Within EAM (force field), Al2 Cu1 Pd1 (space group P$\bar{3}$m1) is found to have a volume of 17.4 Å³/atom. AuCuIn2Sn4 (space group P-3m1) (-1.6% biaxial strain in the (10-10) plane) was studied in DFT (r2SCAN), where its volume equals 24.6 Å³/atom. Within DFT (r2SCAN), Bi2 Ge1 S2 Te2 (space group I$\bar{4}$m2) (at 2 GPa) is found to have a volume of 28.8 Å³/atom. Within DFT (PBE), Ga2 N7 Sc5 (space group R$\bar{3}$m) is found to have a volume of 11.0 Å³/atom. MgCr4O8 (space group F-43m) (-0.5% biaxial strain in the (001) plane) was studied in DFT (PBE), where its volume equals 11.1 Å³/atom. Within PET-OMat-S (machine-learned potential), rhombohedral Cr$_2$S$_3$ (remark: not the ground state) is found to have a volume of 17.1 Å³/atom. Within PBE+D3(BJ), S2 Se2 Ta1 W1 (space group P$\bar{6}$m2) is found to have a volume of 19.3 Å³/atom. Within MACE-MPA-0 (machine-learned potential), Mg2Zn3O5 (space group Imm2) (-1% uniaxial strain along [100]) is found to have a volume of 12.3 Å³/atom. ordered Mg$_{0.5}$Cd$_{0.5}$Se$_{0.75}$Te$_{0.25}$ (space group Cm) was studied in DFT (PBE), where its volume equals 30.0 Å³/atom. Within MACE-MPA-0 (machine-learned potential), ordered PbS$_{0.5}$Se$_{0.5}$ (space group R$\bar{3}$m) (+3% uniaxial strain along [0001]) is found to have a volume of 29.0 Å³/atom. Within PET-OMAD-S (machine-learned potential), zinc-blende CdTe (space group F$\bar{4}$3m) (+1.2% biaxial strain in the (001) plane) is found to have a volume of 34.5 Å³/atom. Measurements on unstrained CdTe (F-43m) find a volume of 34.01 Å³/atom (diffraction). Within DFT (PBEsol), rhombohedral Ba$_2$BiTaO$_6$ (+0.8% biaxial strain in the (10-10) plane) (remark: doubtful: the cells may differ in a second way, such as a distortion that only some of them made, so their differences needn't come from the stated change) is found to have a volume of 15.7 Å³/atom. Within rigid-ion Morse (force field), Co2 Mn3 O5 (space group R$\bar{3}$m) (-2.25% biaxial strain in the (11-20) plane) is found to have a volume of 10.1 Å³/atom. L12 Ni3Pd (space group Pm-3m) was studied in DFT (PBEsol), where its volume equals 11.5 Å³/atom. Within rev-vdW-DF2, AlBN2 (space group R3m) (at 2.5 GPa) is found to have a volume of 8.2 Å³/atom. hcp Ru (space group P63/mmc) was studied in PBE+rVV10L, where its volume equals 13.6 Å³/atom. In the lab, it shows a volume of 13.57 Å³/atom (diffraction).